Computed values

HSE06 run on anatase-type ZrO2 finished: theoretical min. direct gap = 5.830 eV; vs expt.: ZrO2 (monoclinic, P21/c): smallest direct gap = 5.3 eV (electron energy loss spectroscopy)
MACE-MPA-0 (machine-learned potential) run on monoclinic TiMo3N4 (space group P2/m, #10), under biaxial strain of -1.6% in the (100) plane finished: E_strain = 11.34 meV/atom, avg. in-plane stress (+ = tension) = -11.49 GPa
PET-OMAD-S (machine-learned potential) run on orthorhombic Ge3C (space group Pmn21, #31) finished: Voigt–Reuss–Hill shear modulus = 58.67 GPa, isotropic Young's modulus in the Voigt–Reuss–Hill (VRH) scheme = 147.3 GPa, νH = 0.256, Vickers hardness HV from an empirical formula = 8.859 GPa, longitudinal wave velocity of the polycrystalline aggregate = 5.608 km/s, transverse wave speed cT in a polycrystalline solid = 3.213 km/s
PET-OMat-S (machine-learned potential) run on InBAsSb (space group R3m), at 3 GPa finished: V/N = 21 A^3/atom